Computed values

MACE-MPA-0 (machine-learned potential) run on tetragonal Sr2PtWO6 (I4/m) finished: lowest optical phonon at the zone centre (negative if imaginary) = -126.3 cm⁻¹
PBE run on monoclinic Sc3In2N5 (C2/m), +1% uniaxial strain along [001] (remark: doubtful: the differences between the cells may be largely numerical noise or rounding) finished: hole mass (harmonic mean over directions) = 0.505 m_e
PET-OMAD-S (machine-learned potential) run on monoclinic TiW2Ge3Si3 (Cm) finished: shear modulus (Hill average) = 124.5 GPa, Young's modulus (Hill average) = 299.8 GPa
PBEsol run on monoclinic FeNiB2 (P2_1/m) finished: density of states within about 0.2 eV of the Fermi level = 0.387 states/eV per atom
HSE06@PBE run on cubic Cs2AgYCl6 (Fm-3m), -1% biaxial strain in the (001) plane finished: computed band gap = 5.41 eV
r²SCAN run on tetragonal Li6O2ClBr (P4/mmm) finished: lowest optical phonon at the zone centre (negative if imaginary) = 113.8 cm⁻¹
GW (G₀W₀@LDA) run on tetragonal tin dioxide (P4_2/nmc) finished: computed smallest direct gap = 1.649 eV; vs experimental value: SnO2 (P42/mnm): band gap = 3.6 eV (0 K)
GLLB-SC run on rhombohedral GaAlP2 (R3m), -3% uniaxial strain along [1-100] finished: electron effective mass = 0.31 electron masses
r²SCAN run on rhombohedral RuCo2NiSi8 (R3m), -4.5% uniaxial strain along [11-20] finished: density of states within about 0.4 eV of the Fermi level = 0.286 states/eV per atom, energy relative to the unstrained cell = 12.64 meV/atom, uniaxial stress, positive in tension = -6.568 GPa
PET-OMat-S+D3(BJ) (machine-learned potential) run on cubic VCoSi (F-43m), +2% uniaxial strain along [001] (remark: without LO-TO splitting) finished: highest zone-center phonon = 376 cm⁻¹
PBEsol run on trigonal Pb2SnSe3 (P-3m1) finished: computed band gap = 0.00 eV; vs experimental value: Pb2SnSe3 (alloy, Fm-3m): band gap = 0.1 eV (film, doped, 2 K, infrared Landau-level magneto-spectroscopy)
PW91 run on rhombohedral MgCdSn2O6 (R3), -2% biaxial strain in the (0001) plane finished: computed band gap = 1.79 eV
vdW-DF-cx run on δ′-NbN (P63/mmc), at 20 GPa finished: computed band gap = 0.00 eV; vs experimental value: NbN (Fm-3m) at ambient pressure: band gap = 0 eV (a metal, no gap)
PW91 run on Ba3SnO4, free-standing 2D crystal, +2% uniaxial strain along a shortest lattice vector (remark: doubtful) finished: ionization energy = 3.44 eV
GFN1-xTB (tight binding) run on orthorhombic WMo3S8 (Imm2) (remark: doubtful: it relaxed to a cell whose proportions differ from the given one's by over 8%) finished: electron effective mass = 0.83 electron masses
PBE run on orthorhombic lead metastannate (Amm2) finished: formation energy = -1.38 eV per atom